Simulation summary

At the r²SCAN level, W<sub>6</sub>TcSi<sub>2</sub> [#139] shows a shear modulus of 163.6 GPa and a Young's modulus of 414 GPa.

As measured, NiO (Fm-3m) has a shear modulus of 90.8 GPa (at 298 K, from the elastic constants) and a Young's modulus of 231.9 GPa (single crystal, 298 K). At the r2SCAN+U level, rock salt NiO shows a shear modulus of 106 GPa and a Young's modulus of 273 GPa.

According to r²SCAN, FeAlSi2 [Cmcm] has a shear modulus of 99 GPa and a Young's modulus of 247 GPa.

At the r2SCAN+U level, CrMo2O6 [Pnnm] shows a shear modulus of 109 GPa and a Young's modulus of 282 GPa.

At the r²SCAN level, Na4CdOF4 [I4/mmm] shows a shear modulus of 40 GPa and a Young's modulus of 100 GPa.

At the r²SCAN level, Ba<sub>4</sub>IrO<sub>6</sub>(O<sub>2</sub>) [#152] shows a shear modulus of 38 GPa and a Young's modulus of 101 GPa.

At the r²SCAN level, AlF<sub>3</sub> [#214] shows a shear modulus of 13 GPa and a Young's modulus of 36 GPa.

At the r²SCAN level, NaLaRu4As4 [P4/mmm] shows a shear modulus of 41 GPa and a Young's modulus of 105 GPa.

According to GGA-PBEsol, Co<sub>2</sub>Rh [#62] has a shear modulus of 102 GPa and a Young's modulus of 269 GPa.

At the r2SCAN+U level, V<sub>3</sub>BrF<sub>7</sub> [#131] shows a shear modulus of 25 GPa and a Young's modulus of 65 GPa.

According to r²SCAN, Mo<sub>2</sub>CrSi<sub>2</sub> [#127] has a shear modulus of 119 GPa and a Young's modulus of 298 GPa.

According to r2SCAN+rVV10, In<sub>2</sub>AlTe<sub>3</sub> [#12] has a shear modulus of 12 GPa and a Young's modulus of 29 GPa.

At the r²SCAN level, Sc2RhIr11Sn2B2 [Pmm2] shows a shear modulus of 132 GPa and a Young's modulus of 341 GPa.

According to r²SCAN, TiTaNb2C4 [R-3m] has a shear modulus of 213 GPa and a Young's modulus of 519 GPa.

At the r²SCAN level, Li3WO4(OH) [P63mc] shows a shear modulus of 19 GPa and a Young's modulus of 49 GPa.

According to r²SCAN, X1-Gd<sub>2</sub>SiO<sub>5</sub> has a shear modulus of 58 GPa and a Young's modulus of 152 GPa.

According to r²SCAN, MoMnRuIr5 [Amm2] has a shear modulus of 169 GPa and a Young's modulus of 430 GPa.

According to r²SCAN, LiPt<sub>2</sub>Al [#139] has a shear modulus of 82 GPa and a Young's modulus of 212 GPa.

At the r²SCAN level, ThZr<sub>3</sub>Ir<sub>4</sub> [#25] shows a shear modulus of 41.7 GPa and a Young's modulus of 116 GPa.

At the r2SCAN+D4 level, Bi<sub>2</sub>ZnTiO<sub>6</sub> [#149] shows a shear modulus of 33 GPa and a Young's modulus of 93 GPa.

According to r²SCAN, Nb2S3 [P21/m] has a shear modulus of 49 GPa and a Young's modulus of 124 GPa.

At the r2SCAN+U level, Mg<sub>2</sub>MnSc<sub>2</sub>V<sub>3</sub>O<sub>2</sub>(PO<sub>4</sub>)<sub>4</sub>(OH)F [#1] shows a shear modulus of 36 GPa and a Young's modulus of 93 GPa.

At the r²SCAN level, MnNb<sub>8</sub>O<sub>7</sub> [#123] shows a shear modulus of 130 GPa and a Young's modulus of 332 GPa.

According to r²SCAN, CsLiFeCrV2O9 [P21/m] has a shear modulus of 19 GPa and a Young's modulus of 50 GPa.